DFT results

formula	symmetry	case	method	remark	result	expt.
Janus SnSSe	P3m1	+0.8% biaxial strain in the (0001) plane	GW (G₀W₀@PBE)	-	computed Eg (direct) 1.583 eV	-
LiAlHf₂O₆	Pmm2	-	MACE-MPA-0 (machine-learned potential)	-	volume 13 A^3/atom	-
WNb₃	P4/mmm	-	DFT-PBE	-	density of electronic states g(E) within roughly 0.2 eV on either side of the Fermi level 1.087 states/eV per atom	-
orthorhombic KNbO₃	-	-	PW91	-	computed bandgap 2.1 eV	-
beta-PbO2	P42/mnm	-3% uniaxial strain along [001]	PW91	-	elastic strain energy 6.567 meV atom⁻¹; applied uniaxial stress (σ > 0 for tension) -4.574 GPa	-
ZrSSe	P3m1	-	PBE+D3(BJ)	doubtful	volume 23 A^3/atom	-
HFeO₂	P1̄	at 6 GPa	LDA (VWN)	doubtful: the gap is so narrow that the bands may be crossed or inverted	computed bandgap 0.1 eV	-
TaVO₅	I4mm	-	DFT-PBE	-	volume 17 A^3/atom	TaVO5 (Pnma): volume 16.19 Å³/atom (diffraction)
TaPO₅	C2/c	-3.6% biaxial strain in the (100) plane	DFT (r2SCAN)	-	a-axis lattice constant 7.465 Å; cell parameter along the b axis 7.112 Å; unit-cell parameter c 7.156 Å; calculated density 5.845 g/cm3; average nearest-neighbor distance ⟨dNN⟩ 1.627 Å; minimum first-shell distance around P 1.516 Å	-
HfN	P6₃/mmc	-	DFT (LDA)	-	density of electronic states g(E) within roughly 0.2 eV on either side of the Fermi level 0.255 states/eV per atom; G_VRH 179.5 GPa; Young's modulus (Voigt–Reuss–Hill average) 448.5 GPa; single-crystal elastic constant C11 574.7 GPa; single-crystal elastic constant C12 161.7 GPa; single-crystal elastic constant C13 151.3 GPa	HfN (fcc, Fm-3m): Young's modulus 530 GPa; HfN (rock salt, Fm-3m): shear modulus 174 GPa
GeSn₅N₈	F4̄3m	+3% uniaxial strain along [001]	PET-OMat-S (machine-learned potential)	-	elastic strain energy 6.583 meV atom⁻¹; applied uniaxial stress (σ > 0 for tension) 5.504 GPa	-
BN	P6̄m2	+0.5% uniaxial strain along [11-20]	DFT (LDA)	-	volume 8 A^3/atom	unstrained BN (F-43m): volume 5.91 Å³/atom (diffraction)